Formula & Symmetry & System & observed & Method & Remark & Result \\
\hline
gallium(III) nitride & - & - & band gap 3.42 eV (wurtzite) & PBEsol0 & - & theoretical direct band gap 3.680 eV \\
HfNbZr$_2$Si$_4$ & Pm & - & - & SCAN & - & N(E) within ~0.2 eV of E$_F$ 0.379 states/eV per atom \\
CsCl-type MnNi & - & fixed NiAl cell & unstrained MnNi (L1_0, P4/mmm): band gap 0 eV (a metal, no gap) & GGA-PBEsol & - & theoretical energy band gap 0.00 eV \\
Al$_5$CuSe$_8$ & F-43m & - & - & HSE06 & - & theoretical direct band gap 1.677 eV \\
NiAl2 & Immm & -2.4% biaxial strain in the (001) plane, other dimensions held & - & GGA-PBE & without LO-TO splitting & highest Γ-point phonon frequency 460 cm⁻¹ \\
cubic perovskite GeTiO$_3$ & - & - & - & optB86b-vdW & doubtful & electron effective mass 0.63 m_0 \\
elpasolite (dipotassium sodium hexafluoroaluminate) & - & - & - & GGA-PBEsol & - & theoretical energy band gap 7.15 eV \\
ordered PtTe$_{0.5}$Se$_{1.5}$ & P2/m & - & - & r²SCAN & - & theoretical energy band gap 0.00 eV \\
NbWCaKO6 & F-43m, No. 216 & at 2.5 GPa & - & GGA-PBE & - & N(E) within ~0.2 eV of E$_F$ 0.239 states/eV per atom \\
AsSb$_3$Se$_2$Te$_4$ & R3m & - & - & PBE+D3(BJ) & - & heat of formation -0.11 eV atom⁻¹ \\
bismuth(III) telluride & R-3m & (0001) biaxial strain, ε = +1.6% & unstrained Bi2Te3 (R-3m): highest zone-centre phonon 132.1 cm⁻¹ (Raman) & PBE+D3(BJ) & without LO-TO splitting & highest Γ-point phonon frequency 136 cm⁻¹ \\
GaAl3O6 & R3 & - & - & GGA-PBEsol & without LO-TO splitting & highest Γ-point phonon frequency 718 cm⁻¹ \\
WNbC & P3m1 & - & - & r²SCAN & - & N(E) within ~0.2 eV of E$_F$ 0.351 states/eV per atom; average band velocity magnitude at E$_F$ 6.550 10⁵ m/s \\
hafnium orthosilicate & C2/m & - & HfSiO4 (hafnon, I41/amd): density 6.97 g/cm³ (calculated from X-ray cell, synthetic) & GGA-PBEsol & - & lattice constant a 12.11 angstrom; lattice constant b 3.729 angstrom; c-axis length 6.900 angstrom; crystallographic density D$_x$ 6.257 g/cc; ⟨d$_{NN}$⟩ 1.749 angstrom; conventional-cell β 112.8 degrees \\
WNbSi$_4$ & P2$_1$/m & (001) biaxial strain, ε = +1.2% & - & MACE-MPA-0 (machine-learned potential) & - & volume per atom 14.2 Å³/atom \\
Au$_2$InAs$_2$P & P3m1 & - & - & GGA-PBEsol & - & crystallographic density D$_x$ 7.982 g/cc; ⟨d$_{NN}$⟩ 2.463 angstrom; lattice constant a 3.992 angstrom; c-axis length 20.79 angstrom; average distance from the Au site to its 4 nearest neighbors 2.459 angstrom \\
Ba2ScNbO6 & P4/mmm & - & - & r²SCAN & doubtful & directionally averaged hole effective mass (harmonic mean) 1.651 m_0 \\
ReTiS$_4$ & P-6m2 & external pressure of 2 GPa & - & rev-vdW-DF2 & - & N(E) within ~0.2 eV of E$_F$ 0.727 states/eV per atom; spin polarisation in the vicinity of the Fermi level 17.95 %; largest single-site spin moment (m$_{max}$) 0.180 Bohr magnetons \\
Co$_2$RhIr & Cm & ε_[010] = +2%, uniaxial & - & GGA-PBEsol & - & longest Rh–X distance (X = first-shell neighbor) 2.675 angstrom; average lateral strain -0.489 % \\
L12 GaPt$_3$ & Pm-3m & - & - & GGA-PBEsol & - & N(E) within ~0.2 eV of E$_F$ 0.625 states/eV per atom; average band velocity magnitude at E$_F$ 3.541 10⁵ m/s \\
W$_3$Ta$_2$CN$_4$ & P3m1 & - & - & PET-OMat-S (machine-learned potential) & - & lowest zone-center optical phonon frequency (negative if imaginary) 65.08 cm⁻¹ \\
manganese(II) telluride & P6$_3$/mmc & (0001) biaxial strain, ε = -1% & unstrained MnTe (NiAs type, P63/mmc): a = 4.12, c = 6.7 Å (composition may deviate from nominal) & GGA-PBEsol & doubtful & c-axis length 6.237 angstrom; longest Mn–X distance (X = first-shell neighbor) 3.119 angstrom \\
SiCO$_4$ & Cmmm & external pressure of 20 GPa & - & GW (G0W0@PBE) & - & theoretical energy band gap 3.75 eV \\
AlGaPAs & Pmm2 & ε_[010] = -0.8%, uniaxial & - & PBE0@PBE & - & theoretical direct band gap 2.735 eV \\
SnCs$_4$TeS$_3$ & Cm & Cm ordering, 50% unlike pairs & - & r²SCAN & doubtful: it includes the strain energy of another functional's geometry & E − E(R3m ordering) 0.026 meV/atom \\
hexagonal AlBi2ScO6 & P-6m2, hexagonal & - & - & LDA & - & volume per atom 13.4 Å³/atom \\
otavite (cadmium carbonate) & - & - & - & PBE+D3 & - & theoretical energy band gap 2.79 eV \\
Ni$_3$Zr$_3$Sb$_4$ & I-43d & - & a = 9.066 Å (Guinier powder X-ray diffraction) & r²SCAN & - & lattice constant a 9.093 angstrom; crystallographic density D$_x$ 8.277 g/cc; ⟨d$_{NN}$⟩ 2.608 angstrom; d$_{min}$(Zr–first shell) 2.784 angstrom; longest Zr–X distance (X = first-shell neighbor) 3.168 angstrom \\
titanium orthosilicate & Cmmm & - & - & GGA-PBEsol & - & directionally averaged hole effective mass (harmonic mean) 1.772 m_0; G$_{VRH}$ 149.7 GPa; aggregate Young's modulus Y (VRH) 375.9 GPa; ν (Hill average) 0.256; longitudinal wave velocity of the polycrystalline aggregate 10.36 km s⁻¹ \\
CrVSe4 & Imma & at 1 GPa & - & GGA-PBE & - & net magnetic moment μ 0.53 μB/atom \\
AlLa$_3$O$_6$ & Amm2 & - & - & HSE06 & - & theoretical direct band gap 4.610 eV \\
h-BN & P63/mmc & +0.75% uniaxial strain along [0001] & unstrained BN (hexagonal (h-BN), P63/mmc): a = 2.5, c = 6.66 Å; unstrained BN (layered, graphite-like, P63/mmc): density 2.25 g/cm³ & rev-vdW-DF2 & - & lattice constant a 2.510 angstrom; c-axis length 6.597 angstrom; crystallographic density D$_x$ 2.290 g/cc; ⟨d$_{NN}$⟩ 1.449 angstrom; d$_{min}$(N–first shell) 1.449 angstrom; longest N–X distance (X = first-shell neighbor) 1.449 angstrom \\